Simulation summary

- Nb2AsP (Imm2), -0.5% uniaxial strain along [100]: DFT (PBE) (remark: without LO-TO splitting) highest optical phonon frequency at Γ 368 1/cm
- ScBi2FeO6 (R3): SevenNet-l3i5 (machine-learned potential) (remark: without LO-TO splitting) highest optical phonon frequency at Γ 613 1/cm
- δ-WN: DFT (PBE) (remark: without LO-TO splitting) highest optical phonon frequency at Γ 460 1/cm
- TiCo (Pm$\bar{3}$m), biaxial ε$_∥$ = -3%, (001) plane: MEAM (force field) (remark: not the ground state; without LO-TO splitting) highest optical phonon frequency at Γ 313 1/cm
- BeSiN$_2$ (P$\bar{6}$m2): DFT (PBE) (remark: without LO-TO splitting) highest optical phonon frequency at Γ 1023 1/cm
- Sc$_2$GaN$_3$ (P$\bar{3}$m1), -1.6% [11$\bar{2}$0] uniaxial strain: PET-MAD-S 1.6 (machine-learned potential) (remark: without LO-TO splitting) highest optical phonon frequency at Γ 705 1/cm
- InAlO$_3$ (R3c): SevenNet-0 (machine-learned potential) (remark: without LO-TO splitting) highest optical phonon frequency at Γ 649 1/cm
- BaCaSn$_2$O$_6$ (Pmm2): rigid-ion Morse (force field) (remark: without LO-TO splitting) highest optical phonon frequency at Γ 799 1/cm
- NaCuS (P4/nmm), +3% biaxial (001) strain at constant perpendicular cell length: PET-MAD-S 1.6 (machine-learned potential) (remark: without LO-TO splitting) highest optical phonon frequency at Γ 238 1/cm
- AlGaN$_2$ (P4/mmm), -0.5% [110] uniaxial strain: PBE+D3(BJ) (remark: without LO-TO splitting) highest optical phonon frequency at Γ 647 1/cm
- Sb$_2$SeTe$_2$, two-dimensional (2D) nanosheet, biaxial in-plane strain ε = +4.8%: PW91 (remark: without LO-TO splitting) highest optical phonon frequency at Γ 162 1/cm
- hcp Re (P63/mmc), +1.5% biaxial strain in the (0001) plane: DFT (PBEsol) (remark: without LO-TO splitting) highest optical phonon frequency at Γ 108 1/cm
- LiRuN (P6$_3$mc): SevenNet-0 (machine-learned potential) (remark: without LO-TO splitting) highest optical phonon frequency at Γ 400 1/cm
- ZrS2 (P42/nmc): DFT (PBE) (remark: without LO-TO splitting) highest optical phonon frequency at Γ 361 1/cm; vs measured: ZrS2 (1T trigonal, P-3m1): highest zone-centre phonon = 334 cm⁻¹ (300 K, micro-Raman spectroscopy)
- α-Ti, +1.5% [1$\bar{1}$00] uniaxial strain, lateral dimensions fixed: DFT (r2SCAN) (remark: without LO-TO splitting) highest optical phonon frequency at Γ 163 1/cm
- Sn$_2$GeSi (P$\bar{4}$m2), biaxial ε$_∥$ = -1.5%, (001) plane: DFT (PBEsol) (remark: doubtful: the k-mesh, or the interpolation on it, may be too coarse; without LO-TO splitting) highest optical phonon frequency at Γ 334 1/cm
- Al$_2$PSb (R3m): DFT (PBE) (remark: without LO-TO splitting) highest optical phonon frequency at Γ 405 1/cm
- AgCoAsCl (R3m): MACE-MPA-0 (machine-learned potential) (remark: without LO-TO splitting) highest optical phonon frequency at Γ 223 1/cm
- SnGeS$_4$ (P$\bar{3}$m1): rVV10 (remark: without LO-TO splitting) highest optical phonon frequency at Γ 353 1/cm
- orthorhombic SiSe$_2$ (Ibam), biaxial ε$_∥$ = +3%, (100) plane: PET-OMat-S+D3(BJ) (machine-learned potential) (remark: without LO-TO splitting) highest optical phonon frequency at Γ 478 1/cm; vs measured: unstrained SiSe2 (bulk chain structure of edge-sharing tetrahedra, Ibam): highest zone-centre phonon = 515 cm⁻¹ (Raman)
- K$_2$TaVO$_6$ (P4/mmm): MACE-MPA-0 (machine-learned potential) (remark: without LO-TO splitting) highest optical phonon frequency at Γ 753 1/cm
- Lu$_2$Si$_2$O$_7$ (Fd$\bar{3}$m), at the lattice parameters of Lu$_2$Ti$_2$O$_7$: DFT (PBEsol) (remark: without LO-TO splitting) highest optical phonon frequency at Γ 638 1/cm
- Cd$_2$STe (P3m1): DFT (r2SCAN) (remark: without LO-TO splitting) highest optical phonon frequency at Γ 255 1/cm
- CoFeTiO$_5$ (Cm): PET-OMat-S (machine-learned potential) (remark: without LO-TO splitting) highest optical phonon frequency at Γ 766 1/cm